Computed values

compound	space group	system	theory	remark	result	experimental value
monoclinic Li<sub>2</sub>NiO<sub>3</sub> (010)	C2/m	8.4 Å film	DFT-r2SCAN	-	maximum site-projected spin moment 1.873 μB	-
tetragonal Al<sub>5</sub>Co	I4/mcm	Co<sub>i</sub><sup>0</sup>, 24-atom cell	DFT-r2SCAN	-	maximum displacement of a host atom from its unrelaxed position 0.098 Å	-
orthorhombic MoSiTi (001)	Pnma	12.0 Å film	vdW-DF2	doubtful: it includes the strain energy of another functional's geometry	surface formation energy 2.04 J m⁻²	-
orthorhombic silicon diphosphide	Pnma	Ge<sub>P</sub> (site 1 of 4), 1 in 32	HSE06+D3(BJ)	doubtful	calculated largest energy gap near the Fermi level 0.889 eV	undoped SiP2 (Pnma): optical gap 2.06 eV (5.5 K, A-exciton photoluminescence)
pyrite-type PbO2	Pa-3	Ga substituting for Pb, 1 in 8	r2SCAN+rVV10	-	total magnetic moment per cell 1.031 μB; maximum site-projected spin moment 0.143 μB	-
tetragonal Cu<sub>4</sub>GaY<sub>5</sub> (110)	P4/mmm	9.7 Å film	HSE12s	-	N(E) within ~0.2 eV of E<sub>F</sub> 0.705 states/eV per atom	-
orthorhombic Ca<sub>2</sub>O<sub>4</sub>V (010)	Pbam	9.2 Å film	r2SCAN+D3(BJ)-ATM	-	maximum site-projected spin moment 0.851 μB	-
tetragonal CuIrMg<sub>4</sub>	P4/mmm	-	DFT-r2SCAN	-	unit cell dimension a 3.208 Å; lattice parameter c 9.899 Å	-